Calculated properties

[r²SCAN+rVV10] tetragonal Sr2CuO2Br2 [I4/mmm, tetragonal]: atomic volume = 19 Å³ per atom; vs experiment: volume 19.50 Å³/atom (diffraction)
[PBE0] orthorhombic Ba4B11O20F [Cmc2_1, orthorhombic]: calculated Eg (direct) = 7.43 eV
[PBE0] yellow indium monochloride: unit-cell edge length a = 12.542 angstrom; vs experiment: a = 12.37 Å (cubic)
[HSE06+D3] CsGeB3O7 [Pna21]: E_f = -2.4 eV per atom
[DFT-LDA] cubic barium metatitanate: second-order elastic constant C33 = 349 GPa, second-order elastic constant C44 = 132 GPa, second-order elastic constant C66 = 132 GPa; vs experiment: C44 108 GPa (cubic, single crystal, paraelectric phase)
[GGA-PBEsol] zinc-blende aluminum monophosphide [F-43m, cubic] (remark: of the electrons alone, at long wavelengths): refractive index n = 2.88, birefringence = 0.000; vs experiment: refractive index 3 (zincblende, 300 K)
[r²SCAN-L] hexagonal bismuth tellurium chloride [P6_3mc, hexagonal]: E_f = -0.7 eV per atom; vs experiment: formation enthalpy -165.2 kJ/mol (298 K, from decomposition vapour pressure data)
[r²SCANh] body-centered cubic elemental sodium: bulk modulus B = 8 GPa; vs experiment: bulk modulus 6.3 GPa (293 K)